We ran PW91 on RuNb2WC4 [Pmm2] and found that its mean density of states in a window of roughly ±0.2 eV centred on EF is 0.412 states/eV per atom.

When ordered Ba0.5Sr0.5TiO3 [P4mm] (ε_[100] = +1.2%, uniaxial) is calculated with PBE, the E(ε) − E(0) is 1.144 meV/atom and the uniaxial stress (+ tensile, − compressive) is 2.390 GPa.

When Ca2LaRuO6 [R-3] (same cell size and shape as Sr2LaRuO6) is calculated with PBEsol, the largest local magnetic moment (spin contribution) is 1.985 μB.

We ran LAK on Fe4Co3Pt [P4/mmm] and found that its magnetic moment per atom is 2.2 μB per atom.

We ran rev-vdW-DF2 on ordered GeSb2Se1.5Te2.5 [R3m] and found that its average volume per atom is 29 Å³ per atom.

We ran PET-OMat-S (machine-learned potential) on AlB2-type YB2 ((0001)-plane biaxial strain: +0.8%) and found that its frequency of the lowest Γ-point optical mode (negative values denote imaginary frequencies) is 339.8 cm^-1.

When ordered VGe0.5Sn0.5 [P3m1] is calculated with r²SCAN (remark: doubtful), the mean density of states in a window of roughly ±0.2 eV centred on EF is 0.587 states/eV per atom.

We ran r²SCAN on InGaAlP3 [Cm] ((100)-plane biaxial strain: -0.8%) and found that its maximum first-shell bond length around phosphorus is 2.550 angstrom and its strain perpendicular to the (100) plane is 0.489 %.

When PtPdGeSi [Pm] is calculated with PBE, the ΔEf is -0.5 eV atom⁻¹.

As measured, Si3N4 (P63/m) has a formation enthalpy of -828 kJ/mol (powder, 298.15 K, fluorine combustion calorimetry). We ran SevenNet-0 (machine-learned potential) on β-Si3N4 (initial space group P63/m) and found that its ΔEf is -1.2 eV atom⁻¹.

When Ga7PAs6 [R3m] ((0001)-plane biaxial strain: -1.2%) is calculated with PBE, the average volume per atom is 23 Å³ per atom.

When NaSn3 [Pm-3m] is calculated with PBEsol, the mean density of states in a window of roughly ±0.2 eV centred on EF is 0.430 states/eV per atom, the G_Hill is 12.89 GPa, the Hill Young's modulus EH is 35.25 GPa, the elastic stiffness c11 is 57.30 GPa, the elastic stiffness c12 is 37.72 GPa and the elastic stiffness c44 is 15.50 GPa.